[r2SCAN+rVV10] TcC3O3Cl in I-43m: gap slope with pressure = -35.0 meV/GPa, computed gap slope with log volume = 0.51 eV, computed least direct gap slope with log volume = 0.51 eV, hydrostatic bulk modulus = 14.7 GPa
[r2SCAN+U] CrNbO4 in Pbcn: gap slope with pressure = -0.8 meV/GPa, computed gap slope with log volume = 0.20 eV, computed least direct gap slope with log volume = 0.21 eV, log moment slope with log volume = 0.25, hydrostatic bulk modulus = 244 GPa [experiment: CrNbO4 (alloy, P42/mnm): bulk modulus 180 GPa]